Calculated properties

When rhombohedral Ba<sub>3</sub>SrHfO<sub>6</sub> (space group R-3c) is calculated with HSEsol, the computed E<sub>g</sub>^dir is 5.01 eV, the computed electronic band gap E<sub>g</sub> with SOC included is 4.90 eV, the crystallographic density D<sub>x</sub> is 6.84 g cm⁻³ and the energy above the convex hull of competing phases is 29 meV/atom.
When orthorhombic Lu<sub>3</sub>SbO<sub>7</sub> (space group Cmcm) is calculated with HSE, the computed E<sub>g</sub>^dir is 4.96 eV.
When trigonal Zn<sub>3</sub>MnS<sub>4</sub> (space group P3m1) is calculated with HSE, the computed E<sub>g</sub>^dir is 3.44 eV.
We ran HSE on monoclinic gallium telluride (space group C2/m) and found that its computed E<sub>g</sub>^dir is 1.44 eV. Experimentally, it has a band gap of 1.66 eV (layered, 300 K).
When Y2P4O13 (space group C2221) is calculated with HSE, the computed E<sub>g</sub>^dir is 7.66 eV.
We ran HSE on cubic Pb<sub>6</sub>SiO<sub>8</sub> (space group F-43m) and found that its computed E<sub>g</sub>^dir is 3.32 eV and its computed electronic band gap E<sub>g</sub> with SOC included is 2.92 eV.
We ran HSE on monoclinic mercury tungstate (space group C2/c) and found that its computed E<sub>g</sub>^dir is 4.01 eV.
We ran HSE on monoclinic Sr<sub>2</sub>SiTe<sub>2</sub>Se<sub>2</sub> (space group P2<sub>1</sub>/m) and found that its computed E<sub>g</sub>^dir is 2.03 eV and its computed electronic band gap E<sub>g</sub> with SOC included is 1.68 eV.
When orthorhombic SrO<sub>3</sub> (space group Aea2) is calculated with HSE, the computed E<sub>g</sub>^dir is 4.48 eV and the computed electronic band gap E<sub>g</sub> with SOC included is 4.48 eV.
When cubic PtSnTe (space group P2<sub>1</sub>3) is calculated with HSE, the computed E<sub>g</sub>^dir is 0.52 eV.
When rutile tin dioxide is calculated with HSE, the computed E<sub>g</sub>^dir is 2.93 eV, the computed electronic band gap E<sub>g</sub> with SOC included is 2.93 eV, the crystallographic density D<sub>x</sub> is 6.94 g cm⁻³ and the energy above the convex hull of competing phases is -458 meV/atom. Experiment gives it a band gap of 3.8 eV (rutile, powder, UV-vis-NIR diffuse reflectance), a band gap of 3.7 eV (rutile, 0 K) and a density of 6.95 g/cm³ (298 K).
When rhombohedral BiSb<sub>3</sub>Te<sub>6</sub> (space group R3m) is calculated with HSE06+D3, the computed E<sub>g</sub>^dir is 0.27 eV, the crystallographic density D<sub>x</sub> is 7.22 g cm⁻³ and the energy above the convex hull of competing phases is 1 meV/atom. As measured, BiSb3Te6 (alloy, R-3m) has a band gap of 0.17 eV (FTIR absorption edge).